Simulation summary

Task: estimate the PBEsol result for RbK2Cu3As2 (space group R-3m) (remark: doubtful).
Answer: ε<sub>s</sub> 12.1

Task: estimate the r2SCAN result for triclinic calcium pyrovanadate (space group #2) (+2% biaxial strain in the (001) plane, other dimensions held).
Answer: ε<sub>s</sub> 18.1

Task: estimate the r2SCAN result for monoclinic Mg<sub>6</sub>TeS<sub>5</sub> (space group #8).
Answer: ε<sub>s</sub> 6.6

Q: What does r2SCAN+D3(BJ)-ATM give for rhombohedral SrLaAsS (space group #160) (remark: doubtful)?
A: The ε<sub>s</sub> is 19.3.

In the lab, unstrained SrHfO3 (orthorhombic perovskite, Pnma) shows a static permittivity of 26.2 (300 K, parallel-plate capacitance).
Q: What does PBEsol give for orthorhombic strontium hafnate (space group #63) (-1.5% biaxial strain in the (010) plane)?
A: The ε<sub>s</sub> is 33.7.

Task: estimate the r2SCAN result for trigonal LiRhS<sub>2</sub> (space group #164).
Answer: ε<sub>s</sub> 16.6

Q: What does PBEsol give for monoclinic ScInAl<sub>2</sub>N<sub>4</sub> (space group #8)?
A: The ε<sub>s</sub> is 54.3.

Task: estimate the PBEsol result for rhombohedral CsTlPb<sub>2</sub>Cl<sub>6</sub> (space group #146).
Answer: ε<sub>s</sub> 17.4

Q: What does r2SCAN give for MgZn5S2Se2Te2 (space group P1)?
A: The ε<sub>s</sub> is 9.4.

Q: What does r2SCAN give for Mg4S3O5 (space group R3)?
A: The ε<sub>s</sub> is 18.2.

Q: What does r2SCAN give for cubic dimagnesium carbide (space group #225) (-1.5% biaxial strain in the (001) plane)?
A: The ε<sub>s</sub> is 14.3.

Task: estimate the PBEsol result for rhombohedral ordered ZnS<sub>0.2</sub>Se<sub>0.8</sub> (space group #160) (+2.4% biaxial strain in the (11-20) plane, other dimensions held) (remark: doubtful).
Answer: ε<sub>s</sub> 10.9

Q: What does PBEsol give for triclinic ordered CaAs<sub>0.25</sub>P<sub>2.75</sub> (space group #1) (remark: doubtful)?
A: The ε<sub>s</sub> is 22.0.

Q: What does PBEsol give for hexagonal yttrium mononitride (space group #194) (remark: doubtful)?
A: The ε<sub>s</sub> is 68.6.

Q: What does PBEsol give for rhombohedral LaBiAl<sub>2</sub>O<sub>6</sub> (space group #146) (+2% biaxial strain in the (0001) plane)?
A: The ε<sub>s</sub> is 53.3.

Task: estimate the PBEsol result for orthorhombic HgP<sub>2</sub> (space group #33).
Answer: ε<sub>s</sub> 16.0

Task: estimate the PBEsol result for Mg3Te2S (space group Cc) (+1.5% biaxial strain in the (001) plane, other dimensions held).
Answer: ε<sub>s</sub> 8.1

Task: estimate the r2SCAN result for CuBS2 (space group I-42d) (+1.5% biaxial strain in the (100) plane).
Answer: ε<sub>s</sub> 9.2

Q: What does PBEsol give for triclinic ordered LiTe<sub>0.25</sub>S<sub>0.75</sub> (space group #1) (remark: doubtful)?
A: The ε<sub>s</sub> is 12.7.

Task: estimate the PBEsol result for tetragonal RbLaF<sub>4</sub> (space group #123).
Answer: ε<sub>s</sub> 8.1

Q: What does PBEsol give for Ba4BiSb3O10 (space group P1)?
A: The ε<sub>s</sub> is 27.8.

Task: estimate the PBEsol result for tetragonal Ag<sub>2</sub>ZnCl<sub>4</sub> (space group #121).
Answer: ε<sub>s</sub> 6.7

Q: What does PBEsol give for monoclinic InAl<sub>2</sub>P<sub>2</sub>Sb (space group #8) (remark: doubtful)?
A: The ε<sub>s</sub> is 13.0.

Task: estimate the r2SCAN result for cubic Ba<sub>3</sub>GeO<sub>5</sub> (space group #215).
Answer: ε<sub>s</sub> 15.9